When RbGaSbH (P3m1) is calculated with DFT-HSE06, the calculated smallest direct gap is 1.346 eV.
We ran AM05 on neutral As_{Al} (site 1 of 3) in Ga4Al3AsSb6 (P1) (pure-element reservoirs, 42-atom supercell) (remark: doubtful: it includes the strain energy of another functional's geometry) and found that its formation energy is 1.4 eV.
We ran DFT-r2SCAN on Mn (Cmcm) and found that its volume is 10 Å³/atom. Experiment gives Mn (I-43m) a volume of 12.20 Å³/atom (diffraction).
We ran SevenNet-0 (machine-learned potential) on Y2CdZnAs2O2 (P-4m2) and found that its volume is 19 Å³/atom.
When Hf2WTiO8 (Pm) is calculated with DFT-PBEsol, the density of states within about 0.4 eV of the Fermi level is 0.408 states/eV per atom and the largest spin moment on one atom is 0.000 μB.
We ran r2SCAN+rVV10 on Li substituting for Zn (site 1 of 2) in CrZn6 (I4/mmm) (1 in 24) and found that its density of states within about 0.4 eV of the Fermi level is 0.344 states/eV per atom, its spin polarisation near the Fermi level is 0.20 %, its net spin moment of the cell is 0.440 μB and its largest spin moment on one atom is 3.153 μB.
We ran DFT-HSE06 on the (001) surface of MgRh2Si (Cmcm) (7.0 Å film) and found that its density of states within about 0.2 eV of the Fermi level is 0.341 states/eV per atom.
When a (110)-oriented surface of WAg (Cmme) (10.3 Å slab) is calculated with r2SCAN+D3(BJ)-ATM (remark: doubtful: it includes the strain energy of another functional's geometry), the surface energy is 2.2 J/m2.